DFT results

compound, space group, system, experiment, method, calculated E_gap [eV]
In2Te5, "I4/m, tetragonal", -, -, HSE, 1.43
BaAgAs, "P63/mmc, hexagonal", "(11-20) surface, 6.8 Å film", -, GGA-PBEsol, 0.00
fluorite-type NiSi2, -, "(1 1 1) surface, 12.5 Å film", -, LDA, 0.00
Hg2STe, "R3m, rhombohedral", -, -, r²SCAN, 0.00
chalcopyrite CuInS2, I-42d, "(110) surface, 3.9 Å film", "bulk CuInS2 (tetragonal, I-42d): band gap 1.5 eV (direct)", GGA-PBE, 1.36
AgTiGe, -, "(10-10) film, about 12 Å thick (on the ordered crystal's own axes), with Pd for the outermost Ag", -, GGA-PBEsol, 0.00
AuP2I, "Pmma, orthorhombic", -, -, optB88-vdW, 0.00
Hf2ZrS6, "C2/m, monoclinic", "2D sheet, 2 layers", -, optB88-vdW, 1.12
LaAlGe, I41md, "(110) surface, 6.0 Å film", "bulk LaAlGe (I41md): band gap 0 eV (a metal, no gap)", GGA-PBE, 0.00
thortveitite-type Y2Si2O7, -, "(1 1 0) surface, 16.3 Å film", -, vdW-DF-cx, 4.33
B1 TaC, -, "(0 0 1) surface, 11.1 Å film", -, revPBE, 0.00
Ga2TeSe, -, 2D sheet, -, HSE03, 1.81
AlN, -, "(001) film, about 8 Å thick", -, HSE06@PBE, 4.43
CsKF2, "P4/mmm, tetragonal", -, -, r2SCAN+rVV10, 5.60
rock-salt ScN, Fm-3m, -, "band gap 1.2 eV (rock salt, ARPES)", HSE, 0.93
HfTiO4, I-4m2, -, "HfTiO4 (orthorhombic, Pbcn): optical gap 3.42 eV (film, annealed, indirect allowed transition, XPS Hf:Ti 0.38:0.62, optical absorption)", HSE, 3.73